DFT results

crystal & space group & functional & remark & net magnetic moment [μB/atom] & experiment \\
\hline
stannite Cu₂GeHgS₄ & I4̄2m, no. 121 & DFT-r2SCAN & - & 0.0 & - \\
ThBr2Cl2 & C2/m & r2SCAN+rVV10 & - & 0.0 & - \\
B₂BeNa₂O₅ & C2, no. 5 & DFT-r2SCAN & - & 0.0 & - \\
V2CN & P63/mmc & DFT-r2SCAN & - & 0.0 & - \\
Co3In2S2 & R-3m & DFT-r2SCAN & - & 0.0 & - \\
CrGeTe3 & R-3 & r2SCAN+rVV10 & - & 0.6 & saturation moment per atom 0.6 μB (layered van der Waals honeycomb, single crystal, 2 K, isothermal magnetization) \\
half-Heusler PtSnZr & - & r2SCAN+rVV10 & - & 0.0 & - \\
Li2Ge2S5 & Cmc21 & DFT-r2SCAN & - & 0.0 & - \\
scandium monotelluride (ScTe) & Fm3̄m, no. 225 & r2SCAN+rVV10 & - & 0.0 & - \\
NaP₂PdRb & Cmcm, no. 63 & DFT-r2SCAN & - & 0.0 & - \\
orthorhombic Nd₂O₅Ti & - & DFT-r2SCAN & 4f moments left out & 0.0 & - \\
Br₆Pb₂Sn & I4/mmm, no. 139 & r2SCAN+rVV10 & - & 0.0 & - \\